Computed values

* calcite-type vanadium borate: revPBE theoretical electronic band gap 0.00 eV
* Ag2HgIn2S5 (P3m1): LDA (remark: doubtful: it includes the strain energy of another functional's geometry) heat of formation -0.23 eV/atom
* InO3Sc (P63/mmc), +3% (10-10) biaxial strain, out-of-plane dimension fixed: PBEsol theoretical electronic band gap 2.00 eV
* CMo3N4Ta2 (P3m1): PET-OMat-S (machine-learned potential) heat of formation -0.64 eV/atom
* HfNi3PtSi (P3m1): PBEsol heat of formation -0.48 eV/atom
* CuPt-ordered GaP0.5As0.5, cell parameters taken from Al2PAs: PBEsol hole eff. mass (directional harmonic avg.) 0.118 mₑ
* lanthanum yttrium oxide (LaYO3) (P3m1), ε_biax = +4.5% in the (10-10) plane: HSE06@PBE theoretical electronic band gap 5.89 eV
* AuIn4Ni7 (P-6m2), external pressure of 4 GPa: PBEsol volume change -2.409 %
* Li2NbBiO6 (R3), -1.5% biaxial strain in the (0001) plane, other dimensions held: HSE06@PBE theoretical direct gap Eg,dir 3.071 eV
* pyrochlore Mn2O7Y2, opposite spins on successive (001) layers: PBEsol+U (remark: doubtful: it includes the strain energy of another functional's geometry) energy referenced to the solution from a ferromagnetic initial guess -174.6 meV per Mn atom
* orthorhombic palladium monogermanide, -0.75% uniaxial strain parallel to [001]: PBE volume per atom 16.6 Å^3/atom [expt.: unstrained PdGe (Pnma): volume 15.75 Å³/atom (diffraction)]
* AsO8TaY2 (Cm), -3% (100) biaxial strain, out-of-plane dimension fixed: r²SCAN (remark: doubtful) hole eff. mass (directional harmonic avg.) 4.345 mₑ
* selenium (Se) (Pm-3m), starting from the Pm-3m structure: r2SCAN+D4 volume per atom 22.0 Å^3/atom [expt.: Se (P21/c): volume 30.28 Å³/atom (diffraction)]
* Nb2O7Pb2 (Fd-3m), ε_biax = -2.4% in the (001) plane: PBE ⟨σ∥⟩ (tension positive) -6.380 GPa
* molybdenum digermanide (MoGe2) (Pnma), +2% uniaxial strain parallel to [001]: r²SCAN maximum first-shell bond length around germanium 3.101 angstrom, average transverse strain -0.445 %
* In2AlAs3 (P3m1): r²SCAN volume per atom 26.5 Å^3/atom